Computed values

Task: estimate the r2SCAN result for MgPtAu4Sc2O8 in C2/m.
Answer: elastic shear modulus 43 GPa and elastic modulus (E) 118 GPa

Task: estimate the r2SCAN result for Y2GaAlO6 in P21/c, #14.
Answer: optical permittivity ε_opt 3.99, frequency of the softest optical mode at the Brillouin-zone center 122 cm⁻¹ and top of the phonon spectrum at Γ with the LO–TO correction applied 718 cm⁻¹

Task: estimate the r2SCAN result for Zr36Ni11BiN12 in Pm, #6.
Answer: computed E_gap 0.00 eV

Q: What does r²SCAN+rVV10 give for the (001) CsTi2OTe2 surface in P4/mmm, #123?
A: The surface formation energy is 0.40 J/m².

Experimentally, Mg2P2O7 (P21/c) has a volume of 10.82 Å³/atom (296 K, diffraction).
Q: What does r2SCAN give for α-magnesium diphosphate?
A: The volume per atom is 10.9 Å³ per atom.

Task: estimate the r2SCAN result for the (-131) surface of TlDy15O23(O2) in P1.
Answer: surface formation energy 1.03 J/m²

Q: What does PBEsol give for YIr3B in Cm, #8?
A: The net magnetization is 0.00 Bohr magnetons per atom.

Task: estimate the PBEsol result for Ba9Pd6O2 in R-3, #148.
Answer: volume per atom 29.2 Å³ per atom

Task: estimate the HSE06 result for La3YTe6 in R3, #146.
Answer: computed E_gap 2.18 eV

Task: estimate the r2SCAN result for Zr3Mo4Ge2Si2 in Immm.
Answer: density ρ 7.59 g/cm3, energy relative to competing phases 98 meV atom⁻¹, cohesive energy per atom 5.71 eV/atom and DOS at EF 0.42 per eV per atom

Task: estimate the r2SCAN result for Mn4NiBi2 in I4/mcm, #140.
Answer: bulk modulus B0 64 GPa

Task: estimate the r2SCAN result for LiMg2Al2PTe4 in Cc, #9.
Answer: density ρ 3.72 g/cm3 and cohesive energy per atom 3.31 eV/atom

Q: What does r2SCAN give for the (101) Al3GeP2 surface in I-4m2, #119 (remark: perhaps lowered by a distortion)?
A: The surface formation energy is 0.89 J/m².

Task: estimate the r2SCAN result for Nb8O9N7 in Pmm2, #25.
Answer: formation energy from the elements -2.01 eV/atom

Q: What does r²SCAN+rVV10 give for TaIr2AlSb2 in I-42d?
A: The density ρ is 11.96 g/cm3, the energy relative to competing phases is 73 meV atom⁻¹, the cohesive energy per atom is 6.05 eV/atom and the DOS at EF is 0.01 per eV per atom.

Task: estimate the HSE06 result for Ca5Al4Ge4V2O24 in C2, #5 (spin-restricted).
Answer: computed E_gap 4.20 eV

Q: What does r²SCAN+rVV10 give for the (010) BaCu2TiS4 surface in Pbcm, #57?
A: The electron affinity at the semilocal level is 2.77 eV and the E_vac − E_VBM (semilocal DFT) is 4.35 eV.

Q: What does r²SCAN+rVV10 give for CaGe2As2 in R-3m, #166?
A: The bulk modulus B0 is 56 GPa.

Q: What does r2SCAN give for the (10-10) 6H-barium germanate surface in P63/mmc, #194?
A: The surface formation energy is 0.86 J/m².

Task: estimate the r2SCAN result for pyrochlore In2Ru2O7.
Answer: density ρ 7.25 g/cm3, energy relative to competing phases 49 meV atom⁻¹ and cohesive energy per atom 4.83 eV/atom

Q: What does r2SCAN give for Mg8NiRh12CuAs12 in Pm-3m, #221?
A: The volume per atom is 15.7 Å³ per atom.

Q: What does r2SCAN give for the (01-12) CuHf2BTe2 surface in P3m1, #156?
A: The surface formation energy is 0.62 J/m².

Q: What does HSE06 give for GeSi2P4 in I4/m, #87?
A: The computed E_gap is 1.79 eV.

Q: What does r2SCAN give for ScNiAl in Imma, #74?
A: The elastic shear modulus is 73 GPa and the elastic modulus (E) is 183 GPa.